Computed values

(11-20) Al2AsSb surface (space group R3m), film 4.2 angstroms in thickness by r²SCAN+rVV10 (remark: doubtful: it includes the strain energy of another functional's geometry) => surface energy σ 0.7 J m-2
Ru5NbTi4 (space group P4/m), Ta_Ti, 1 out of 12 by PBEsol => energy of substitution 0.9 eV
GaIn2AsP2 (space group Cc) by r²SCAN => lattice parameter a 7.131 Å, lattice constant b 12.36 Å, unit-cell parameter c 7.092 Å, interaxial angle β in the conventional cell 109.2 deg
(010) Pd2GeSi surface (space group Pmc21), film 12.5 angstroms in thickness by r²SCAN => average DOS within approximately ±0.2 eV of the Fermi level 0.401 states/eV per atom
Cd6Te5S (space group P31m) by PBEsol (remark: doubtful) => mean clamped-ion dielectric constant 8.829, orientationally averaged refractive index in the long-wavelength limit 2.971
SnSi3C4 (space group R3m) by PBE (remark: without LO-TO splitting) => highest phonon wavenumber at q = 0 (without LO–TO splitting) 889 1/cm
Al2SeS, 2D form by SCAN => calculated band-gap energy 2.4 eV
AlB5N6 (space group Cm), C substituting for N (site 2 of 6), 1 in 18 by rVV10 => energy of substitution 3.9 eV
Pt2HfSe6 (space group C2/m) by GLLB-SC => calculated band-gap energy 0.3 eV
HgMgCd2S2Te2 (space group Cm) by PET-OMat-S+D3(BJ) (machine-learned potential) => heat of formation -0.5 eV atom⁻¹
FeCo2Ni (space group I-4m2) by PBEsol => total magnetic moment per atom 1.6 μB per atom
CoRuAl2 (space group Fm-3m), neutral Al-on-Co antisite, 32-atom cell by PBE => average DOS within approximately ±0.4 eV of the Fermi level 0.340 states/eV per atom
(100) SnSi2 surface (space group I-4m2), 4.1 Å slab, dangling bonds saturated with H by PBE => ionization potential 4.9 eV
InScSiGeO7 (space group P1) by r²SCAN => hole effective mass (harmonic mean over directions) 2.133 mₑ
Y2ScInN4 (space group C2/m), (010) surface, 8.4 Å film by PBE => ionization potential 3.1 eV
Ga8Te3SeS4, 2D form by vdW-DF (remark: doubtful: it includes the strain energy of another functional's geometry) => mixing enthalpy ΔH_mix with respect to Ga2SeS and Ga2TeS in the same 2D structure 0.297 meV atom⁻¹
GaAl2In3P3As3 (space group Cm) by PBEsol => heat of formation -0.3 eV atom⁻¹
CsI3 (cesium triiodide) (space group Pnma) by LDA (remark: doubtful: it includes the strain energy of another functional's geometry) => heat of formation -1.2 eV atom⁻¹ [expt.: formation enthalpy -361.9 kJ/mol (298.15 K, National Bureau of Standards evaluation of measurements)]
Zr2AlC MAX phase (space group P63/mmc), S substituting for C, 1 in 8 by PET-MAD-S 1.6 (machine-learned potential) => energy of substitution -0.8 eV
(100) MnP-type nickel monosilicide surface (space group Pnma), film 10.3 angstroms in thickness by PBEsol => mean nearest-neighbour distance 2.263 Å, film thickness measured between the outermost atomic centers 9.329 Å, closest atom–atom distance 2.225 Å
AlGa4Sb5 (space group R3m) by PBE0 => calculated band-gap energy 1.5 eV [expt.: Al0.2Ga0.8Sb (alloy, F-43m): band gap 0.94 eV (300 K, cast ingot, p-type 8.6e17 to 2.8e18 cm-3, optical)]
Sc8InGaAl2N12 (space group P-1) by PBE => volume 11 Å^3/atom
Ga4As3N (space group P-43m) by PBE => volume 20 Å^3/atom
LaN (space group Fm-3m) by optB88-vdW => highest Gamma-point phonon wavenumber of the calculated cell 320.1 1/cm